Task: estimate the HSE06 fit to orders result for cubic NiO (transition: Néel).
Answer: Néel temperature in the mean-field approximation from a fit to HSE06 energies of magnetic configurations 439 K, paramagnetic Curie temperature θ$_p$ by energy-mapping analysis with HSE06 -401 K, width of the magnon spectrum from mapping HSE06 energies of magnetic orders onto a spin model 119 meV and spin-wave velocity v$_{sw}$ from exchange constants fitted to magnetic orders in HSE06 40.5 km s⁻¹
In experiments on it, the Curie-Weiss temperature is -1310 K and the highest magnon energy is 117 meV (roughly, at 78 K, by inelastic neutron scattering, on a crystal with four domains).